Q: What does HSE06 give for Ge substituting for Si in MgZnSiO4 (C2/m) (1 in 4)?
A: The calculated maximum bandgap in the neighbourhood of the Fermi energy is 4.864 eV and the calculated E_LUMO − E_HOMO is 4.864 eV.

Task: estimate the HSE06 result for Cl substituting for S (site 1 of 3) in Ba2TeS4 (P21/m) (1 in 16).
Answer: calculated maximum bandgap in the neighbourhood of the Fermi energy 1.664 eV, calculated E_LUMO − E_HOMO 0.133 eV, total spin magnetic moment of the cell 1 μ_B and largest atomic spin magnetic moment 0.082 μ_B

Q: What does DD-RSH-CAM give for Sn substituting for Si in Mg2Si (Fm-3m) (1 in 16)?
A: The calculated maximum bandgap in the neighbourhood of the Fermi energy is 0.464 eV and the calculated E_LUMO − E_HOMO is 0.464 eV.
When undoped Mg2Si (Fm-3m) is measured, the band gap is 0.77 eV (extrapolated to 0 K).

Task: estimate the DD-r2SCANH result for a neutral Sb-on-As antisite (next to 1 Al and 3 Ga) in Al2Ga2AsSb3 (Pm) (32-site supercell).
Answer: calculated maximum bandgap in the neighbourhood of the Fermi energy 1.271 eV and calculated E_LUMO − E_HOMO 1.271 eV